Compound & Symmetry & Case & Theory & Remark & Result & measured \\
\hline
orthorhombic In2BrI & #38 & (010) face, 11.6 Å film & DFT-r2SCAN & doubtful: it includes the strain energy of another functional's geometry & surface formation energy 0.15 J m⁻² & - \\
monoclinic InGaO3 & #8 & - & HSE06@PBE & - & calculated band gap 2.76 eV & InGaO3 (β-Ga2O3 type, C2/m): band gap 3.3 eV (approximate) \\
TiW & Pm-3m & - & DFT-PBEsol & - & V/N 15.5 Å3/atom & - \\
orthorhombic Mg3ZnF8 & #71 & - & vdW-DF-cx & doubtful: it includes the strain energy of another functional's geometry & formation enthalpy -3.32 eV per atom & - \\
1T-TaSe2 & P-3m1 & sheet, 1 layer & optB88-vdW & doubtful: it includes the strain energy of another functional's geometry & formation enthalpy -0.73 eV per atom & - \\
tetragonal Fe2TeO6 & #136 & (001) face, 13.4 Å film & PBE+U & not the ground state & largest atomic spin magnetic moment 4.121 Bohr magnetons & - \\
hexagonal RuIr & #187 & (11-20) face, 8.2 Å film & DFT-PBEsol & - & electron work function 4.88 eV & - \\
monoclinic In2SeS & #8 & two-dimensional (2D) nanosheet, 2 layers & DFT (LDA) & doubtful & electron affinity (EA) 4.75 eV & - \\
rhombohedral InGaS2 & #160 & - & rev-vdW-DF2 & - & electron effective mass m* 0.14 m_0 & - \\
HfTi3Si4 & Pm & Zr substituting for Hf, 1 in 4 & PET-OMAD-S (machine-learned potential) & - & substitution energy E_sub -0.20 eV & - \\
NaNbO3 & R3c & (11-20) surface, 11.0 Å film & DFT-PBEsol & - & calculated minimum direct band gap 2.553 eV & bulk NaNbO3 (Pbcm): smallest direct gap 4.45 eV (295 K, spectroscopic ellipsometry) \\
monoclinic MgCdZn6O8 & #8 & - & LAK & doubtful: it includes the strain energy of another functional's geometry & mixing energy relative to CdZn3O4 and MgZn3O4 in the Cm structure 6.490 meV per atom & - \\
trigonal In2Ga3AlN6 & #156 & O_N (site 6 of 6), 1 in 24 & r2SCAN+D3(BJ) & doubtful: it includes the strain energy of another functional's geometry & substitution energy E_sub -1.35 eV & - \\
PbSnSSe & R3m & (11-20) surface, 4.2 Å film & HSEsol & - & valence band maximum below the vacuum level 5.14 eV & - \\
Ti5Al2C3 & R-3m & - & DFT (LDA) & - & density of states within about 0.4 eV of the Fermi energy 0.352 states/eV per atom & - \\
rhombohedral CdZn2In2O6 & #160 & - & DFT-PBEsol & - & formation enthalpy -1.42 eV per atom & - \\
monoclinic Al4Ga2NP2As3 & #8 & - & r2SCAN+D3(BJ) & - & electron effective mass m* 0.15 m_0 & - \\
trigonal SrMg2N2 & #164 & Sr_i^0, 30-atom cell & B3LYP & - & calculated maximum bandgap in the neighbourhood of the Fermi energy 2.478 eV; calculated E_gap (HOMO-LUMO) 0.326 eV; largest atomic spin magnetic moment 0.000 Bohr magnetons & - \\
hexagonal WSeTe & #186 & - & rVV10 & - & V/N 23.8 Å3/atom & - \\
orthorhombic CoFe & #65 & (010) face, 8.0 Å film & DFT-PBEsol & - & surface formation energy 2.64 J m⁻² & - \\
rhombohedral Ti4VCN4 & #160 & - & DFT-PBE & - & formation enthalpy -1.43 eV per atom & - \\
tetragonal Li4BaSe2I2 & #123 & Cl_Se, 12.5% Cl & BLYP+D3 & doubtful & total magnetic moment per cell 0.107 Bohr magnetons; largest atomic spin magnetic moment 0.020 Bohr magnetons & - \\
FeCo2 & P-6m2 & (11-20) surface, 4.9 Å film & DFT-r2SCAN & - & total magnetic moment per atom 2.23 μB per atom & - \\
orthorhombic Ta2F & #69 & Se_F, 1 in 12 & DFT-r2SCAN & - & substitution energy E_sub 2.62 eV & - \\
MgZnO2 & P4/mmm & In substituting for Mg, 1 in 8 & DFT-r2SCAN & - & substitution energy E_sub 4.87 eV & - \\
orthorhombic ZrTiSi2 & #31 & (100) face, 9.3 Å film & DFT-PBE & - & surface formation energy 1.83 J m⁻² & - \\
hexagonal FeTe & #194 & - & DFT-PBEsol & - & total magnetic moment per atom 0.75 μB per atom & - \\
monoclinic Y2Sc4InGaN8 & #6 & - & revPBE & doubtful: it includes the strain energy of another functional's geometry & mixing energy relative to YSc2InN4 and YSc2GaN4 in the R3m structure 8.039 meV per atom & - \\
trigonal Ti2HfCN2 & #164 & v_Hf^0, 24-atom cell & DFT (LDA) & - & density of states within about 0.4 eV of the Fermi energy 0.215 states/eV per atom & - \\
monoclinic SnSi7 & #8 & - & DFT-PBEsol & - & V/N 21.6 Å3/atom & - \\
rhombohedral Al2NP & #166 & (11-20) face, 9.4 Å film & DFT-r2SCAN & doubtful: it includes the strain energy of another functional's geometry & surface formation energy -0.01 J m⁻² & - \\
rhombohedral BiSb & #160 & (11-20) face, 6.6 Å film & DFT-PBEsol & doubtful: it includes the strain energy of another functional's geometry & surface formation energy 0.57 J m⁻² & - \\